DFT results

At the HSE06@PBE level, AgLiF₄ (P2₁/c) (at 5 GPa) shows a computed lowest direct band-gap energy E_dir of 3.754 eV. According to GW (G₀W₀@LDA), HfO₂ (P4₂/mnm) (on the lattice of TiO2) has a computed lowest direct band-gap energy E_dir of 6.149 eV. In the lab, unstrained HfO2 (monoclinic, P21/c) shows a smallest direct gap of 5.61 eV (powder, 300 K, diffuse reflectance). According to PBEsol, Al₂In₂PAs₃ (Pmm2) has a computed lowest direct band-gap energy E_dir of 0.845 eV. At the HSEsol level, LiNa₄Br₅ (I4/mmm) (+1% uniaxial strain along [001], other dimensions held) shows a computed lowest direct band-gap energy E_dir of 5.099 eV. According to HSE06@PBE, CdSiMoO₆ (P312) (+3.6% uniaxial strain along [1-100], other dimensions held) has a computed lowest direct band-gap energy E_dir of 3.842 eV. At the PBEsol level, InCa₂PO₂ (I4/mmm) (remark: doubtful: the gap is so narrow that the bands may be crossed or inverted) shows a computed lowest direct band-gap energy E_dir of 0.705 eV. According to rev-vdW-DF2, Ge₃Cl₈ (P2₁/c) (-1.6% uniaxial strain along [010]) has a computed lowest direct band-gap energy E_dir of 1.572 eV. According to HSE06@PBE, GeSi3 (Pmn21) (-1.5% biaxial strain in the (010) plane) has a computed lowest direct band-gap energy E_dir of 0.898 eV. According to PBEsol+D3(BJ), wurtzite LiF has a computed lowest direct band-gap energy E_dir of 7.508 eV. Experimentally, LiF (Fm-3m) has a band gap of 14.2 eV (bulk). According to LDA, ZnCdTe₂ (P4̄m2) has a computed lowest direct band-gap energy E_dir of 0.871 eV. According to r2SCAN0, In₄AsN₃ (P4̄3m) (remark: doubtful: the k-mesh, or the interpolation on it, may be too coarse) has a computed lowest direct band-gap energy E_dir of 0.640 eV. According to PBE, TlLaAsCl (R3m) has a computed lowest direct band-gap energy E_dir of 2.112 eV. According to PBEsol, ZnSiN₂ (R3m) (-0.8% biaxial strain in the (0001) plane) has a computed lowest direct band-gap energy E_dir of 0.749 eV. According to AM05, ZnPbS₂ (R3̄m) (-4.5% biaxial strain in the (0001) plane, other dimensions held) has a computed lowest direct band-gap energy E_dir of 0.795 eV. At the HSE06@PBE level, tetragonal perovskite NbKO₃ shows a computed lowest direct band-gap energy E_dir of 4.332 eV. At the GLLB-SC level, Zn₅MgS₆ (Cm) (+2% uniaxial strain along [001]) shows a computed lowest direct band-gap energy E_dir of 3.680 eV. According to PBEsol, FeSeS (Pmn21) (+2.4% biaxial strain in the (100) plane, other dimensions held) has a computed lowest direct band-gap energy E_dir of 0.835 eV. According to HSE06@PBE, SiO2 (P6222) (-4.5% uniaxial strain along [1-100], other dimensions held) has a computed lowest direct band-gap energy E_dir of 7.669 eV. In the lab, unstrained SiO2 (P42/mnm) shows an optical gap of 8.75 eV (single crystal, 290 K, optical absorption threshold). According to GW (G₀W₀@PBE), AuRbSe (Cmcm) (+1.5% biaxial strain in the (001) plane) has a computed lowest direct band-gap energy E_dir of 3.151 eV. At the r2SCAN level, 2H-AlN (+0.5% uniaxial strain along [1-100]) shows a computed lowest direct band-gap energy E_dir of 4.868 eV. Experimentally, unstrained AlN (adamantine, P63mc) has a band gap of 6.2 eV (300 K). At the PBEsol0 level, diamond-cubic Ge (Fd3̄m) shows a computed lowest direct band-gap energy E_dir of 0.722 eV. According to r2SCAN, Al₂PAs (R3m) (+4.5% biaxial strain in the (0001) plane) has a computed lowest direct band-gap energy E_dir of 1.812 eV. According to MS2, AlInSb₂ (P3m1) (on the lattice of InGaSb2) has a computed lowest direct band-gap energy E_dir of 0.795 eV. According to PBE0@PBE, ZnSe (P6₃mc) (on the lattice of ZnS) has a computed lowest direct band-gap energy E_dir of 3.681 eV. Measurements on unstrained ZnSe (wurtzite, P63mc) find a band gap of 2.8 eV (0 K, direct).